monoclinic Ni2Co2O5 (space group C2/m) by r2SCAN+U → largest atomic magnetic moment 2.76 μ_B, magnetisation μ_0M 0.00 T, E(lowest non-FM order) − E(FM) -86 meV per magnetic atom
orthorhombic Rb2Li14Pb3O14 (space group Immm) by r²SCAN → magnetic moment per atom 0.00 μ_B/atom
tetragonal Y2Cu2In (space group P4/mbm) by r²SCAN → volume per atom 21.1 Å³/atom
triclinic Cs3NiO2(O2) (space group P1) by r2SCAN+U → crystallographic density D_x 4.60 g/cm³, formation energy with respect to competing phases 64 meV per atom
LaBe2H7 (space group R-3) by r²SCAN → volume per atom 9.1 Å³/atom
orthorhombic CsMgAuSe2 (space group Cccm) by HSE06 under pressure (with r2SCAN's cells and pressures) → dE_g/d(ln V) (HSE06) 3.95 eV, dE_g/d ln V of the lowest direct gap (HSE06) 3.95 eV
monoclinic FeTaV2O8 (space group P2/m) by r2SCAN+U → ΔH_f -2.50 eV atom⁻¹
orthorhombic RbK2AgO2 (space group Pnnm) by HSE → magnetic moment per atom 0.00 μ_B/atom
tetragonal Os3Al2 (space group I4/mmm) by r²SCAN → crystallographic density D_x 15.28 g/cm³, formation energy with respect to competing phases 65 meV per atom, crystal binding energy relative to isolated atoms 6.62 eV atom⁻¹, DOS at the Fermi level 0.58 per eV per atom
monoclinic Hg4CdO5 (space group C2) by r2SCAN+rVV10 → volume per atom 15.4 Å³/atom
monoclinic Cs3Cu3Sb2 (space group C2/m) by HSEsol → largest atomic magnetic moment 0.02 μ_B, magnetisation μ_0M 0.01 T
Cu2Fe2TeS3 (space group C2) by GGA-PBEsol → crystallographic density D_x 5.26 g/cm³, DOS at the Fermi level 0.33 per eV per atom
Fe4Br3F5 (space group P1) by r2SCAN+rVV10 → volume per atom 18.4 Å³/atom
TaCrB3 (space group Cmcm) by GGA-PBEsol → ΔH_f -0.66 eV atom⁻¹
orthorhombic BaCoSi2O6 (space group Cmme) by r2SCAN+U (remark: the magnetic order is undecided) → magnetic moment per atom 0.00 μ_B/atom
monoclinic lead magnesium tungstate (space group Cm) by r2SCAN+rVV10 → volume per atom 13.4 Å³/atom; vs lab value: Pb2MgWO6 (Pnma): volume 12.90 Å³/atom (diffraction)
monoclinic KNi2AlO6 (space group Cm) by r2SCAN+rVV10 → bulk modulus 77 GPa
tetragonal NaNi2Se2 (space group I4/mmm) by r²SCAN → crystallographic density D_x 5.38 g/cm³, formation energy with respect to competing phases 52 meV per atom, crystal binding energy relative to isolated atoms 3.63 eV atom⁻¹, DOS at the Fermi level 0.46 per eV per atom
hexagonal CrV2N3 (space group P-62m) by GGA-PBE → ΔH_f -0.95 eV atom⁻¹
orthorhombic MnVO3 (space group Pna2_1) by r²SCAN → ΔH_f -2.34 eV atom⁻¹
rhombohedral Cs3Au3SbAs (space group R-3m) by r2SCAN+rVV10 → volume per atom 34.3 Å³/atom
NaVTeO6 (space group P3) by GGA-PBEsol → volume per atom 12.9 Å³/atom
orthorhombic Cs2HgSn (space group Cmcm) by GGA-PBE → ΔH_f -0.28 eV atom⁻¹
orthorhombic Mn2GeTe3 (space group Pmn2_1) by r2SCAN+rVV10 → ΔH_f -0.38 eV atom⁻¹